## zinc blende ZnSe in No. 216
r2SCAN results
remark: without LO-TO splitting
highest zone-center phonon: 204 cm-1
expt.: highest zone-centre phonon = 205 cm⁻¹ (zinc blende, powder, 300 K, Raman scattering)

## cubic LiCaAgAl in No. 216, 7.5 GPa
PBE results
remark: without LO-TO splitting
highest zone-center phonon: 359 cm-1